compound, space group, observed, theory, remark, volume [Å³ per atom]
Zr3TaW8, P3m1, -, DFT-PBEsol, -, 17.9
TiCu4Al, No. 65, -, DFT (r2SCAN), -, 12.7
KICl2 (potassium iododichloride), No. 15, KICl2 (P21/c): volume 33.47 Å³/atom (diffraction), hybrid DFT (HSE06), -, 40.0
Cd5HgS3Se3, No. 8, -, Stillinger-Weber (force field), -, 26.3
NbV2S6, No. 8, -, r2SCAN+D3(BJ), -, 18.2
SrMoO4 (strontium molybdate(VI)), No. 63, SrMoO4 (I41/a): volume 14.55 Å³/atom (diffraction), DFT-PBEsol, -, 16.3
Mo2PtPd6, No. 12, -, DFT-PBEsol, -, 14.6
Cu2AgInTiSe4, P-42m, -, rMS-RPBEl, -, 25.8
In2CS, No. 115, -, PET-OMAD-S+D3(BJ) (machine-learned potential), -, 20.0
Y3Ir2AgIn3, No. 189, -, DFT-PBEsol, -, 21.0
Ti2Mo3S10, No. 8, -, r2SCAN+D3(BJ), -, 18.1
NaLi2Ba3SbBi2, No. 38, -, MACE-MPA-0 (machine-learned potential), -, 34.7
RuSn3Pb5, No. 38, -, DFT (r2SCAN), -, 27.6
Ni6Mn5Fe, C2/m, -, DFT-PBEsol, doubtful, 10.7
NiCuSn2, P-3m1, -, DFT-PBEsol, -, 17.4
Ca6SeTe5, No. 12, -, DFT-PBEsol, -, 30.1